cristobalite-type GeO2 (space group P41212, No. 92) by DFT (PBEsol) -> mean electron effective mass 0.45 electron masses
C7H5Br2NO2 (space group P-1, No. 2) by DD-RSH-CAM -> computed band gap 5.2 eV
Pb4Zn4Se2Te3S3 (space group Pm) by DFT (PBEsol) -> density 6.848 g/cm³, mean distance to the nearest neighbour 2.589 Å, lattice constant a 7.209 Å, lattice constant b 4.045 Å, lattice constant c 14.65 Å, β of the conventional cell 101.4 °
WAu2Ni2 (space group C2/m) by r2SCAN meta-GGA -> volume 14 Å³ per atom
gamma-Ba4Ta2O9 (space group P63/m, No. 176), at 12 GPa by MACE-MPA-0+D3(BJ) (machine-learned potential) -> volume 16 Å³ per atom [experiment: Ba4Ta2O9 (P63/m) at ambient pressure: volume = 17.83 Å³/atom (diffraction)]
SrIr2Si2 (space group I4/mmm, No. 139), -3% uniaxial strain along [100] by DFT (PBEsol) -> computed band gap 0.0 eV
ZnGa4As4S (space group R3m, No. 160) by EV93 -> mean electron effective mass 0.08 electron masses
CoAgSb6 (space group R-3, No. 148) by DFT (PBEsol) -> density of states within about 0.2 eV of the Fermi level 0.601 states/eV per atom
Pb3In2Zn2P4 (space group P-3m1, No. 164) by HSE06 hybrid DFT -> computed band gap 0.0 eV
Ag4SiGeS6 (space group Cm, No. 8), at 2 GPa by MS1 -> mean electron effective mass 0.25 electron masses
Mo3Rh4Co (space group Cmm2, No. 35) by DFT (PBEsol) -> elastic Debye temperature 442.7 K
Mn5CoSi6 (space group Immm) by DFT (PBEsol) (remark: not the ground state) -> density of states within about 0.4 eV of the Fermi level 0.806 states/eV per atom, spin polarisation near the Fermi level 8.62 %, largest spin moment on one atom 1.524 μB